Within WC, HfTi3Si8 (C222) (remark: doubtful: it includes the strain energy of another functional's geometry) is found to have a formation enthalpy of -0.6 eV per atom.

Within DFT (PBEsol), BaCaRuO₄ (I4mm, No. 107) (-2% (001) biaxial strain) is found to have a cell parameter a of 3.781 Å, a length of lattice vector c of 12.94 Å, a crystal density of 6.150 g/cm³, a ⟨d_NN⟩ of 2.113 Å, a minimum first-shell distance around Ru of 1.893 Å and a maximum distance from Ru to its first-shell neighbors of 2.171 Å.

Within PBE+D3(BJ), LiBiO2 (R-3m) is found to have a V/N of 14 Å^3/atom. When LiBiO2 (Ibam) is measured, the volume is 14.51 Å³/atom (diffraction).

CdMgGa₄O₈ (F-43m, No. 216) (+2% (001) biaxial strain) was studied in PBE+D3 (remark: doubtful), where its hole effective mass (harmonic mean over directions) equals 1.046 m_0.

HfTiN₂ (Pmmn, No. 59) (-0.75% (001) biaxial strain) was studied in DFT (PBE), where its electronic density of states near the Fermi level (within about 0.2 eV) equals 0.365 states/eV per atom, its energy relative to the unstrained structure equals 2.146 meV per atom and its average in-plane normal stress (+ tensile, − compressive) equals -4.296 GPa.

Within DFT (PBE), TiMo₂ (Fmmm, No. 69) (-2% uniaxial strain parallel to [010]) is found to have an electronic density of states near the Fermi level (within about 0.2 eV) of 1.084 states/eV per atom, an average electron speed at the Fermi level of 4.460 10⁵ m/s, an energy relative to the unstrained structure of 4.066 meV per atom and a σ (uniaxial, tension positive) of -3.891 GPa.

Within PBEsol+D3, GaAl₂N₂P (P2₁, No. 4) (+3% uniaxial strain parallel to [100]) is found to have a V/N of 14 Å^3/atom.

Within PBE0@PBE, Pb₂Si₃C₅ (Cm, No. 8) (lattice fixed to that of Sn₂Si₃C₅) is found to have a theoretical band gap E_g of 2.3 eV.

rutile HfO₂ was studied in SevenNet-l3i5 (machine-learned potential), where its V/N equals 13 Å^3/atom. Experimentally, HfO2 (P21/c) has a volume of 11.53 Å³/atom (diffraction).

Within HSE06 hybrid DFT, LiAgCl₂ (P4/mmm, No. 123) is found to have a theoretical band gap E_g of 3.5 eV.

Within DFT-LDA, Co₂Ti₂NiCuAl₆ (Pmm2, No. 25) is found to have an electronic density of states near the Fermi level (within about 0.4 eV) of 0.688 states/eV per atom.

SrZrO₂Se (P4/mmm, No. 123) was studied in MACE-MPA-0 (machine-learned potential), where its V/N equals 19 Å^3/atom.

NbWGe₂Si₂ (Cm, No. 8) (-1% (001) biaxial strain) was studied in r2SCAN meta-GGA, where its electronic density of states near the Fermi level (within about 0.2 eV) equals 0.259 states/eV per atom.

NaInCl₄ (R-3m, No. 166) (at a pressure of 1.5 GPa) was studied in DFT (PBEsol), where its dilatation ΔV/V equals -4.077 %.

WReO₆ (Pmma, No. 51) was studied in MACE-MPA-0 (machine-learned potential), where its V/N equals 14 Å^3/atom.

Within rev-vdW-DF2, Sn₂S₃O₁₂ (R-3, No. 148) (-3% (0001) biaxial strain) is found to have an energy relative to the unstrained structure of 2.010 meV per atom and an average in-plane normal stress (+ tensile, − compressive) of -0.990 GPa.